DFT results

compound; symmetry; case; lab value; functional; remark; result
21R-silicon carbide; -; +1% strain applied along the [0001] axis; unstrained SiC (P3m1): volume = 10.34 Å³/atom (diffraction); MEAM (force field); -; volume per atom 10.4 Å³ per atom
ordered Mg0.5Zn0.5O; P3m1, #156; (0001)-plane biaxial strain: +2%; -; DFT-PBE; -; "cell length a 3.366 Å; unit-cell parameter c 5.093 Å; ρ_calc 4.044 g/cm³; mean NN distance 2.011 Å; shortest Mg nearest-neighbour distance 2.006 Å; maximum distance from Mg to its first-shell neighbors 2.014 Å"
MnV2Si; Fm-3m, #225; -; -; DFT-PBEsol; doubtful; net magnetization 0.02 Bohr magnetons per atom
TiSi2-type Al2Ru; -; -1% strain applied along the [100] axis; -; DFT-PBEsol; -; volume per atom 13.7 Å³ per atom
BaCaTi2O6; P4/mmm; -1% uniaxial strain along [110]; -; DFT-r2SCAN; -; mean strain normal to the load axis 0.240 %
W2MoTiSi5; Cm; -; -; PET-MAD-S 1.6 (machine-learned potential); -; B_0 199 GPa
In3TeSeS; Cm; at 4.5 GPa; -; PBE+D3(BJ); -; theoretical direct gap E_g,dir 0.345 eV
Sn2S3Se; -; sheet; -; WC; doubtful: the cells may differ in a second way, such as a distortion that only some of them made, so their differences needn't come from the stated change; theoretical direct gap E_g,dir 1.135 eV
Ti3AuC; Pm-3m; on the lattice of Ti3TlC; -; DFT-PBEsol; without LO-TO splitting; maximum zone-center phonon frequency (no LO-TO splitting) 655 cm-1
VCa3Se4; Pm-3m, #221; -; -; DFT-PBEsol; -; theoretical band gap E_g 0.61 eV
MgCs3Br5; I4/mcm, #140; -; -; DFT-PBEsol; -; volume per atom 38.8 Å³ per atom
NbTaO5; Pm, #6; -; -; PW91; -; theoretical direct gap E_g,dir 2.343 eV